DFT (PBEsol) predicts that t-LaVO4 (+1.5% biaxial strain parallel to (001)) has a cell volume per atom of 15.3 Å3/atom. In the lab, unstrained LaVO4 (P21/c) shows a volume of 13.90 Å³/atom (293 K, diffraction).